First-principles data

[PBE0] scheelite-type barium molybdate in No. 88: cell volume per atom = 16.8 Å³ per atom [lab value: volume = 16.67 Å³/atom (298 K, diffraction)]
[BEEF-vdW] ZnCo2O4 in Fd-3m: cell volume per atom = 9.8 Å³ per atom
[MS2] A15 Ti₃Ir: cell volume per atom = 15.5 Å³ per atom [lab value: volume = 15.71 Å³/atom (diffraction)]
[OFR2] chalcopyrite copper gallium telluride in No. 122: cell volume per atom = 26.6 Å³ per atom
[RPBE] monoclinic NbPt₃ in No. 11: cell volume per atom = 16.2 Å³ per atom [lab value: volume = 15.35 Å³/atom (diffraction)]
[BEEF-vdW] α-tantalum hemicarbide: cell volume per atom = 13.9 Å³ per atom [lab value: volume = 13.77 Å³/atom (293 K, diffraction)]
[revPBE+D3] double perovskite Sr₂YbNbO₆: cell volume per atom = 13.9 Å³ per atom [lab value: volume = 13.83 Å³/atom (295 K, diffraction)]
[DFT (PBEsol)] γ-silicon nitride: cell volume per atom = 8.3 Å³ per atom [lab value: Si3N4 (P63/m): volume = 10.39 Å³/atom (150 K, diffraction)]
[MS2] AlB2-type chromium diboride: cell volume per atom = 7.7 Å³ per atom [lab value: volume = 7.82 Å³/atom (diffraction)]
[r²SCAN+D3] monoclinic GeP in C2/m: cell volume per atom = 21.2 Å³ per atom [lab value: volume = 20.75 Å³/atom (90 K, diffraction)]
[DFT-LDA] PtPb in P63/mmc: cell volume per atom = 21.4 Å³ per atom [lab value: volume = 21.49 Å³/atom (diffraction)]
[optB88-vdW] vacancy-ordered double perovskite cesium tellurium bromide: cell volume per atom = 36.2 Å³ per atom [lab value: volume = 35.71 Å³/atom (diffraction)]
[AM05] corundum-type titanium(III) oxide: cell volume per atom = 10.2 Å³ per atom [lab value: volume = 10.53 Å³/atom (diffraction)]
[BLYP] MnP-type platinum silicide: cell volume per atom = 16.5 Å³ per atom [lab value: volume = 14.79 Å³/atom (diffraction)]
[optB88-vdW] Mn2SiO4 in Pnma: cell volume per atom = 11.6 Å³ per atom [lab value: volume = 11.61 Å³/atom (diffraction)]
[B3LYP] ZnAs in Pbca: cell volume per atom = 20.9 Å³ per atom [lab value: volume = 19.46 Å³/atom (100 K, diffraction)]
[RPBE] stannite-type CZTSe: cell volume per atom = 24.9 Å³ per atom [lab value: volume = 22.93 Å³/atom (diffraction)]
[rVV10] lacunar spinel GaV₄S₈ in No. 216: cell volume per atom = 17.7 Å³ per atom [lab value: volume = 17.34 Å³/atom (diffraction)]
[vdW-DF3-opt2] trirutile zinc antimonate: cell volume per atom = 11.6 Å³ per atom [lab value: volume = 11.19 Å³/atom (diffraction)]
[OFR2] tetragonal MnGeP₂ (manganese germanium diphosphide) in No. 122: cell volume per atom = 19.9 Å³ per atom
[r2SCAN meta-GGA] cubic KB₆ (potassium hexaboride) in No. 221: cell volume per atom = 10.7 Å³ per atom
[PBE+D3] rhombohedral Zn₂SiO₄ (zinc silicate) in No. 148: cell volume per atom = 12.7 Å³ per atom [lab value: volume = 12.42 Å³/atom (diffraction)]
[revTPSS] zircon-type ZrSiO₄: cell volume per atom = 11.1 Å³ per atom [lab value: volume = 10.93 Å³/atom (diffraction)]
[MS2] Cs2ZnGe3S8 in P21/c (remark: it relaxed far from the starting structure): cell volume per atom = 29.2 Å³ per atom [lab value: volume = 27.55 Å³/atom (293 K, diffraction)]